Calculated properties

Compound	Symmetry	Case	experiment	Method	Remark	Result
cubic Cu	Fm-3m, #225	(001) slab, 5.3-Å-thick slab	Cu (Fm-3m): mean surface energy = 1.725 J/m² (crystal-vapour)	EAM (force field)	-	γ_surf 1.31 J m-2
orthorhombic ordered GeS0.5Se0.5	Pmc21, #26	2D slab, 3L	GeS0.5Se0.5 (alloy, Pnma): ionisation energy = 5.6 eV (XPS)	rev-vdW-DF2	doubtful	ionization potential 4.62 eV
wurtzite ZnO	P63mc, #186	(10-10) slab, 11.4-Å-thick slab	electron affinity = 4.6 eV ((10-10) face)	PW91	-	conduction band minimum below the vacuum level 4.84 eV
chalcopyrite GaLiTe2	I-42d, #122	-	-	MS2	doubtful: it includes the strain energy of another functional's geometry	ΔE_f -0.65 eV per atom
monoclinic Tl3AsSe2S	Cm, #8	-	-	PBE	-	m_e* 0.36 m₀
AgCu	P4/nmm	(001) surface, 21.5 Å film	-	r2SCAN	-	theoretical energy gap 0.00 eV
ScNbSi4	Amm2	(010) surface, 5.5 Å film	-	SevenNet-l3i5 (machine-learned potential)	-	γ_surf 1.77 J m-2
monoclinic Al2NiPt	P21, #4	(100) slab, 9.5-Å-thick slab	-	PBEsol	-	γ_surf 1.79 J m-2